PBEsol gives an AlBP2(11-20) slab (P3m1, no. 156) (t_film = 7.0 Å) a calculated VBM–CBM gap of 1.11 eV.

Experiment gives SrSi2 (P4132) a band gap of 0.04 eV (polycrystal, electrical transport). r2SCAN gives cubic SrSi2 a calculated VBM–CBM gap of 0.00 eV.